DFT results

With r²SCAN+rVV10, we obtain for the (10-10) surface of Ba3ZnTe2S3 (space group P63/m) an ionisation energy of 3.7 eV.
Calculations on monoclinic Cu₂Nb₄O₁₁ (space group Cc, No. 9) with r²SCAN yield a crystal density of 5.34 g cm⁻³, a signed distance to the hull of all other phases (positive above) of 43 meV per atom and an atomisation energy per atom of 6.24 eV/atom.
Calculations on the (011) surface of SrIrO3 (space group Cmcm) with r²SCAN yield a work function Φ of 4.5 eV. When SrIrO3 (orthorhombic perovskite, Pnma) is measured, the work function is 5.3 eV (film, XPS secondary electron cut-off).
Calculations on Ac4SbS3 (space group C2/m) with r²SCAN yield a transparency bandwidth above the lowest plasmon energy of 0.00 eV, a bandwidth of hyperbolic dispersion of 0.00 eV, a metric chroma (C*) of 16, a L* colour parameter of 42, a red–green coordinate a* of 10 and a color coordinate b* of -12.
With r²SCAN, we obtain for tetragonal As₃Fe₂NiTaTi₂ (space group I4̄m2, No. 119) a calculated band gap Eg of 0.9 eV.
With HSE, we obtain for monoclinic AlLu₅O₁₂Te (space group C2, No. 5) (temperature: 300) a lattice thermal conductivity along the c axis at 300 K (BTE, HSE06) of 8.29 W m⁻¹ K⁻¹.
Calculations on tetragonal BNi₄Si (space group P4/nbm, No. 125) with r²SCAN yield a cell volume per atom of 10 A^3/atom.
With HSE, we obtain for monoclinic Ag₅CrGa₅Mn₄Te₁₅ (space group Cm, No. 8) a calculated band gap Eg of 0.8 eV.